Computed values

LaC in I4/mmm by r2SCAN meta-GGA => V/N 20.3 Å^3/atom
CsPbBr3 in R-3c by HSE06 hybrid DFT => V/N 41.5 Å^3/atom; vs measured: CsPbBr3 (Pnma): volume 39.66 Å³/atom (293 K, diffraction)